According to vdW-DF2, WMoSe2Te2 (space group C2/m) has a hole mass (harmonic mean over directions) of 1.237 m_e.

According to r2SCAN meta-GGA, a substitutional Cd impurity at the In site in tetragonal Ag2InAlTe4 (space group I-4) (sublattice concentration 1/5) has a lattice constant a of 6.428 Å, a lattice constant c of 12.50 Å, a mean distance from the doped site to its 4 nearest neighbours of 2.821 Å and a change in volume per atom of -0.331 %.

At the r2SCAN meta-GGA level, Mg3Cd3S2Se4 (space group Cm) shows a lattice constant a of 15.52 Å, a lattice constant b of 4.225 Å and a lattice constant c of 9.994 Å.

At the mTASK level, a substitutional Hf impurity at the vanadium site in scheelite-type yttrium orthovanadate (sublattice concentration 1/4) shows a calculated widest gap near the Fermi level of 3.353 eV and a calculated gap between filled and empty levels of 0.000 eV. Experimentally, undoped YVO4 (I41/amd) has a band gap of 3.78 eV (optical absorption).